NaCu2NbS4 (Ama2): theory against experiment

Volume: experiment: 23.76 Å³/atom (293 K, diffraction); 23.40 Å³/atom (150 K, diffraction) | calculated: r²SCANh 24.02 Å³/atom; r2SCAN meta-GGA 23.92 Å³/atom; r²SCAN+rVV10 22.52 Å³/atom; DFT (PBE) 24.92 Å³/atom